[CAM-B3LYP] orthorhombic Lu₂S₃ in Pnma, no. 62: onset of strong absorption (10 per μm) = 5.268 eV, reflectance at 589 nm = 17.86 %, refractive index at 589 nm = 2.464, refractive index at 193 nm = 3.211, extinction coefficient at 193 nm = 0.620
[r2SCAN] Ag2CaGeS2Se2 in Fmm2: volume = 25.2 Å³ per atom
[PBEsol] orthorhombic Zr₂Co₂Au in Immm, no. 71: density of states within about 0.2 eV of the Fermi level = 0.922 states/eV per atom, largest spin moment on one atom = 0.000 μB
[r2SCAN] skutterudite LaRu₄Sb₁₂, -0.75% uniaxial strain along [001]: density of states within about 0.4 eV of the Fermi level = 0.495 states/eV per atom, energy relative to the unstrained cell = 0.810 meV/atom, uniaxial stress, positive in tension = -1.430 GPa
[PBEsol] cubic NpAs in Fm3̄m, no. 225 (remark: without LO-TO splitting): highest zone-center phonon = 195 cm⁻¹
[RPA@r²SCAN] cubic BaSrAgBi in F4̄3m, no. 216: formation energy = -0.73 eV per atom
[PBEsol+D3(BJ)] C15 ScIr₂ in Fd3̄m, no. 227: volume = 16.0 Å³ per atom; vs lab value: volume = 16.53 Å³/atom (diffraction)
[PET-OMat-S (machine-learned potential)] orthorhombic PuSi₂ in Cmmm, no. 65: formation energy = -0.54 eV per atom